layered double perovskite BaLaCo2O6 was studied in r2SCAN+U, where its volume equals 12 Å³ per atom.
FeRuO4 [P21/c, no. 14] was studied in DFT (r2SCAN), where its volume equals 10 Å³ per atom.
Within DFT (r2SCAN), LaNiSi2 [Cmcm, no. 63] is found to have a volume of 18 Å³ per atom.
A random alloy of Ca4Bi0.467Sb1.533O [I4/mmm] was studied in r2SCAN+rVV10, where its volume equals 25 Å³ per atom.
gadolinium orthoaluminate perovskite [Pnma, no. 62] was studied in DFT (r2SCAN), where its volume equals 10 Å³ per atom. As measured, it has a volume of 10.38 Å³/atom (295 K, diffraction).
LaPt2B2C (lanthanum platinum borocarbide) [I4/mmm, no. 139] was studied in DFT (r2SCAN), where its volume equals 14 Å³ per atom.
CaMn2As2 [P-3m1] was studied in DFT (r2SCAN), where its volume equals 22 Å³ per atom.
A randomly substituted solid solution of GdSc0.75Al0.25O3 [Pnma, no. 62] was studied in DFT (r2SCAN), where its volume equals 12 Å³ per atom.
Ba6ZrO8 [Fm-3m, no. 225] was studied in DFT (r2SCAN), where its volume equals 21 Å³ per atom.
A randomly substituted solid solution of Sc0.25Ga0.75TaO4 [P2/c, no. 13] was studied in DFT (r2SCAN), where its volume equals 11 Å³ per atom.
A randomly substituted solid solution of Rh0.508Pd0.492 [Fm-3m, no. 225] was studied in DFT (r2SCAN), where its volume equals 14 Å³ per atom.
ScB12 (scandium dodecaboride) [Fm-3m, no. 225] was studied in DFT (r2SCAN), where its volume equals 8 Å³ per atom. Experiment gives ScB12 (Fm-3m) a volume of 7.80 Å³/atom (diffraction).
Within DFT (r2SCAN), IrSiTe [P21/c, no. 14] is found to have a volume of 19 Å³ per atom.
A random alloy of Nb2Al0.75In0.25C [P63/mmc] was studied in DFT (r2SCAN), where its volume equals 15 Å³ per atom.
Within DFT (r2SCAN), a randomly substituted solid solution of Nb1.75V0.25O5 [C2/c, no. 15] is found to have a volume of 12 Å³ per atom.
Within DFT (r2SCAN), YbNi2B2C (ytterbium nickel borocarbide) [I4/mmm, no. 139] is found to have a volume of 11 Å³ per atom.